DFT results

| formula | symmetry | system | method | remark | result | expt. |
|---|---|---|---|---|---|---|
| BaCaZr2O6 | Cmmm | - | HSE06@PBE | - | calculated smallest valence-to-conduction band gap at the same k-point 5.203 eV | - |
| Pt$_2$HgS$_3$ | P$\bar{3}$m1, #164 | on the lattice of Pt2HgSe3 | r2SCAN | - | average nearest-neighbor distance 2.476 angstrom; average distance from the S site to its 3 nearest neighbors 2.414 angstrom | - |
| ordered W$_{0.75}$Mo$_{0.25}$O$_3$ | P4, #75 | +1.5% biaxial strain in the (001) plane | PBE | - | lowest optical-branch frequency at the BZ center (negative for an imaginary mode) -400.7 cm-1 | - |
| potassium tantalate | R$\bar{3}$, #148 | - | PBE | doubtful: it includes the strain energy of another functional's geometry | ΔH$_f$ -2.73 eV/atom | KTaO3 (perovskite, Pm-3m): formation enthalpy = -1408 kJ/mol (powder, calorimetry) |
| ordered Ge$_{0.5}$Si$_{2.5}$N$_4$ | Pm, #6 | +0.5% biaxial strain in the (010) plane | GFN1-xTB (tight binding) | - | strain-induced change in total energy 0.690 meV per atom; mean in-plane stress σ$_∥$ (positive = tensile) 1.901 GPa | - |
| cesium hexabromostannate | Fm$\bar{3}$m, #225 | on the lattice of Cs2SnI6 | PBEsol | - | effective mass of electrons 0.57 m₀ | - |
| ordered W$_{0.5}$Mo$_{0.5}$S$_{1.75}$Se$_{0.25}$ | Pm, #6 | -1% biaxial strain in the (001) plane | MACE-MPA-0+D3(BJ) (machine-learned potential) | - | strain-induced change in total energy 3.817 meV per atom; mean in-plane stress σ$_∥$ (positive = tensile) -3.455 GPa | - |
| hexagonal mercuric oxide | - | +1.5% uniaxial strain along [1-100], other dimensions held | PBEsol+D3(BJ)-ATM | - | calculated band-gap energy 1.32 eV | unstrained HgO (Pnma): band gap = 2.19 eV (photoconductivity) |
| Ba2ZrSnO6 | P4/mmm | - | LAK | - | volume 14.8 A^3/atom | - |
| ordered In$_{0.75}$Ga$_{0.25}$S | - | sheet, -0.5% biaxial strain in its plane | PBE | - | effective mass of electrons 0.26 m₀ | - |
| Li$_2$MnNiF$_7$ | Imma, #74 | - | r2SCAN | - | max. atomic spin moment m$_s$ 3.800 μB | - |
| LiPt$_2$Ge | Fm$\bar{3}$m, #225 | - | LDA | doubtful: the cell is unstable against strain in DFT | elastic tensor component C$_{11}$ 109.4 GPa; elastic tensor component C$_{12}$ 225.9 GPa; elastic tensor component C$_{44}$ 82.56 GPa | - |